When an isolated sheet of tungsten sulfide WS$_{2}$ (bilayer, 180° twist, S on top of W) is calculated with rev-vdW-DF2, the binding energy of the two layers is 0.400 J/m². We ran GGA-PBE on anatase TiO2 (I41/amd) and found that its static permittivity is 59.5. In experiments on it, the static permittivity is 31 (anatase, 298 K, at 1 MHz). When an isolated sheet of B$_{2}$CTe (parallel-stacked bilayer, B on top of B) is calculated with rev-vdW-DF2 (remark: doubtful), the work function is 3.24 eV. We ran GGA-PBE on ordered Cd$_{0.5}$Mg$_{0.25}$Zn$_{0.25}$Se$_{0.25}$Te$_{0.75}$ (Pm) (m/n superlattice, m = 1, n = 1) and found that its volume is 32.3 Å³ per atom. We ran rSCAN on PtNiSi2 (Pmc21) and found that its density of states within about 0.4 eV of the Fermi level is 0.242 states/eV per atom. We ran GGA-PBEsol on Ta$_{4}$Nb$_{2}$C$_{3}$N$_{3}$ (P$\bar{6}$2m) (m/n superlattice, m = 2, n = 2) and found that its energy of formation is -0.83 eV per atom. We ran GGA-PBEsol on Hf2SiGeO8 (I-4) and found that its volume is 9.9 Å³ per atom. When a sheet of GeBiSbTe4 (two layers, turned 180°, Te over Te) is calculated with LDA (remark: doubtful), the electron affinity is 5.41 eV. When WSeS (P$\bar{6}$m2) (m/n superlattice, m = 2, n = 2) is calculated with HSE06, the calculated band gap is 1.27 eV. As measured, WSeS (P3m1) has an optical gap of 1.9 eV (film, 1 layer, 0 K, photoluminescence). We ran LDA on an isolated sheet of PtSSe (2L, θ = 180°, Se atop Se) and found that its calculated smallest direct gap is 1.097 eV. We ran GGA-PBEsol on the magnesium cadmium mercury selenide MgCdHg$_{4}$Se$_{6}$ (C2) (m/n superlattice, m = 1, n = 1) and found that its mean electron mass is 0.56 electron masses. We ran rev-vdW-DF2 on a sheet of SnBiSbTe4 and found that its electron affinity is 4.48 eV. We ran r2SCAN+rVV10 on an isolated sheet of cadmium fluoride CdF$_{2}$ (remark: doubtful: it includes the strain energy of another functional's geometry) and found that its energy of formation is -2.31 eV per atom. We ran GGA-PBE on ZrNbC2 (P4/mmm) and found that its density is 7.147 g/cm³, its mean distance to the nearest neighbour is 2.290 Å, its lattice constant a is 3.250 Å, its lattice constant c is 4.580 Å and its mean distance from C to its 6 nearest neighbours is 2.295 Å. When the silver tantalum oxide AgTaO$_{3}$ (R$\bar{3}$c) is calculated with r²SCAN, the energy of formation is -2.25 eV per atom. We ran GGA-PBE on the aluminum antimonide AlSb (F$\bar{4}$3m) (remark: doubtful) and found that its mean electron mass is 0.17 electron masses. In the lab, it shows an electron mass of 0.3 m_e (optical). We ran PET-OMat-S+D3(BJ) (machine-learned potential) on a sheet of GeSSe (two layers, parallel, S over Se) and found that its binding energy of the two layers is 0.211 J/m². When Ru$_{4}$CuNi intermetallic (P$\bar{3}$m1) (m/n superlattice, m = 2, n = 2) is calculated with GGA-PBEsol, the energy of formation is 0.18 eV per atom. We ran HSE06@PBE on ordered GeS$_{0.5}$Te$_{0.5}$ (Pmc2$_{1}$) and found that its calculated band gap is 1.34 eV. We ran GGA-PBE on TiNbRe$_{2}$ intermetallic (C2/m) and found that its density of states within about 0.4 eV of the Fermi level is 0.629 states/eV per atom. We ran GGA-PBE on MnCrRhCo intermetallic (P4/nmm) (m/n superlattice, m = 1, n = 1) and found that its calculated band gap is 0.00 eV. When an isolated sheet of SbBiSeTe$_{2}$ (bilayer, 180° twist, Te on top of Se) is calculated with PBE+D3(BJ), the binding energy of the two layers is 0.415 J/m². When PdIrCo$_{4}$Pt$_{2}$ intermetallic (P2/m) (m/n superlattice, m = 1, n = 1) is calculated with SevenNet-0 (machine-learned potential), the bulk modulus is 207 GPa. We ran MS2 on CdSiN$_{2}$ (P3m1) (remark: doubtful: it includes the strain energy of another functional's geometry) and found that its energy of formation is -0.05 eV per atom.